{"formula": "Zr2Ir3Si5", "sg": "Ibam", "xc": "r2SCAN, from the Fermi surface", "average Drude plasma frequency [eV]": 2.51}
{"formula": "Ag2 Ge1 Hg1 Se3 Te1", "sg": "Cm, #8", "xc": "r2SCANh", "formation energy from the elements [eV atom⁻¹]": -0.25}
{"formula": "K1 Sr6(41-50)", "sg": "R-3, #148", "xc": "r2SCAN", "E_surf [J/m²]": 0.30}
{"formula": "Bi2 O2 Se1", "sg": "I4/mmm, #139", "measured": "volume 18.49 Å³/atom (diffraction)", "xc": "r2SCAN", "cell volume per atom [Å^3/atom]": 18.6}